When MgAl2Se4 (I-42m) (+3% biaxial strain in the (001) plane) is calculated with LDA, the atomic volume is 24.6 Å³ per atom.

When Hf2Ta2CN3 (P4mm) is calculated with r²SCAN, the D_calc is 14.26 g/cc, the average nearest-neighbor distance is 2.200 Å, the lattice parameter a is 3.159 Å, the c-axis length is 9.022 Å and the mean distance between the tantalum site and the 6 closest atoms is 2.241 Å.

When Hg4Zn3Se2Te5 (R3m) (+2.4% biaxial strain in the (11-20) plane) is calculated with r²SCAN+SOC, the elastic strain energy is 8.581 meV per atom and the average in-plane stress (σ_xx + σ_yy)/2 (tensile > 0) is 1.846 GPa.

When Ge3Si2C3 (Fmm2) is calculated with r²SCAN (remark: without LO-TO splitting), the highest Γ-point phonon frequency is 731 cm-1.

When Mn2Pb (P63/mmc) is calculated with PBEsol, the polycrystalline longitudinal sound velocity is 3.495 km/s, the transverse acoustic velocity v_T in polycrystalline form is 1.687 km/s and the Debye temperature Θ_D from the average sound velocity is 222.5 K.

We ran r²SCAN on InGaAl3N5 (R3m) and found that its harmonic average of the effective mass of holes over crystal directions is 0.709 m0.

When RbKNaP (P63mc) is calculated with PET-OMAD-S (machine-learned potential) (remark: without LO-TO splitting), the highest Γ-point phonon frequency is 175 cm-1.

Experimentally, GaS (layered hexagonal, P63/mmc) has a highest zone-centre phonon of 359 cm⁻¹ (Raman spectroscopy). When GaS (C2/m) is calculated with PET-MAD-S 1.6+D3(BJ) (machine-learned potential) (remark: without LO-TO splitting), the highest Γ-point phonon frequency is 386 cm-1.